First-principles data

Formula & Space group & Case & Method & Remark & Result & measured \\
\hline
Ta2NbRuN4 & Pmm2, no. 25 & - & HSEsol & - & volume 10.4 Å³/atom & - \\
Cd2Mg5O7 & R3m & - & r²SCAN & - & static dielectric constant 6.8 & - \\
HfTi3Ge2 & I4mm, no. 107 & - & GGA-PBEsol & - & volume 16.5 Å³/atom & - \\
SrTiO3 & R-3, no. 148 & - & r²SCAN & - & maximum zone-centre phonon frequency ω_max of the modelled cell 701.4 1/cm & - \\
B19′ NiTi & - & shear strain of +3.6% between the [100] and [010] directions & r²SCAN & without LO-TO splitting & maximum zone-center phonon frequency (no LO-TO splitting) 262 1/cm & - \\
BeSe & P-3m1 & - & rev-vdW-DF2 & - & volume 18.4 Å³/atom & - \\
B12SiC & R3m & - & BEEF-vdW & - & formation energy per atom -0.01 eV per atom & - \\
orthorhombic CsPbBr3 & - & +1.6% [010] uniaxial strain, lateral dimensions fixed & r²SCAN & - & ⟨d_NN⟩ 3.127 angstrom; shortest Cs nearest-neighbour distance 3.725 angstrom; longest Cs–neighbour distance in the first coordination sphere 3.948 angstrom & - \\
Ti2WMoS2Se6 & Pmm2 & - & r2SCAN+D3(BJ) & - & mean density of states in a window of roughly ±0.4 eV centred on E_F 0.483 states/eV per atom; maximum zone-centre phonon frequency ω_max of the modelled cell 386.9 1/cm; energy of mixing ΔE_mix (reference states: W3MoS2Se6 and Ti3MoS2Se6, both in space group Pmm2) 41.55 meV atom⁻¹ & - \\
ScHfMo4 & F-43m, no. 216 & under 5 GPa pressure & PET-OMat-S (machine-learned potential) & without LO-TO splitting & maximum zone-center phonon frequency (no LO-TO splitting) 342 1/cm & - \\
KCl2 & C2/m, no. 12 & - & PBEsol+D3(BJ) & - & calculated energy gap 2.71 eV & - \\
MgAlB4 & P6/mmm, no. 191 & superlattice with a 2 + 2 repeat & r²SCAN & - & basal-plane resistivity due to electron-phonon scattering at 300 K 3.209 μΩ cm; electron-phonon coupling strength λ 0.365; 300 K electron mean free path 44.09 nm & - \\
zinc-blende BP & F-43m & - & r2SCAN+D3(BJ)-ATM & - & volume 11.6 Å³/atom & volume 11.68 Å³/atom (diffraction) \\
In6P3AsSb2 & P3m1, no. 156 & -1.5% [1-100] uniaxial strain, lateral dimensions fixed & GGA-PBEsol & - & lowest zone-center optical phonon frequency (negative if imaginary) 23.93 1/cm & - \\
MgPtCuSn & F-43m, no. 216 & - & PET-OMAD-S (machine-learned potential) & - & formation energy per atom -0.40 eV per atom & - \\
Au2AgAl & Cmmm, no. 65 & - & GGA-PBEsol & - & Poisson's ratio from the Hill-averaged bulk and shear moduli 0.418; longitudinal wave velocity of the polycrystalline aggregate 3.632 km/s; transverse wave speed c_T in a polycrystalline solid 1.365 km/s; Debye temperature (elastic) 181.4 K & - \\